Simulation summary

calcium tungstate [P2/c]
functional: mTASK
calculated widest gap near the Fermi level: 4.651 eV
calculated gap between filled and empty levels: 4.651 eV

HgMnC4N4Se4 [P1], P_Se center, 1 in every 8 substituted
functional: HSE
remark: doubtful: the cell isn't fully relaxed
calculated widest gap near the Fermi level: 1.770 eV
calculated gap between filled and empty levels: 1.770 eV
net spin moment of the cell: 11 μB
largest spin moment on one atom: 4.254 μB

AlGa3SeTe5 [Cm], N_Se center, 1 in every 5 substituted
functional: r²SCAN+rVV10
calculated widest gap near the Fermi level: 1.033 eV
calculated gap between filled and empty levels: 0.000 eV

Zn6CdO7 [Imm2]
functional: HSE
calculated widest gap near the Fermi level: 2.053 eV
calculated gap between filled and empty levels: 2.053 eV

Cu4Zn2Si2TeSe7 [Cc], middle pair
functional: GGA-PBEsol
calculated widest gap near the Fermi level: 0.551 eV
calculated gap between filled and empty levels: 0.551 eV

ordered Ge0.5Si0.5O2 [Cm], B_Ge center, 16.7% B-doped
functional: HSE06@PBE
calculated widest gap near the Fermi level: 4.576 eV
calculated gap between filled and empty levels: 1.791 eV
net spin moment of the cell: 1 μB
largest spin moment on one atom: 0.250 μB

scheelite lutetium phosphate
functional: MS1
calculated widest gap near the Fermi level: 6.478 eV
calculated gap between filled and empty levels: 6.478 eV
lab value: LuPO4 (I41/amd): optical gap 8.6 eV (host exciton creation energy)

Rb2PdO2 [Cmc21], K substituting for Rb (4-fold site), 1 in 12
functional: evGW@r²SCAN
calculated widest gap near the Fermi level: 3.861 eV
calculated gap between filled and empty levels: 3.861 eV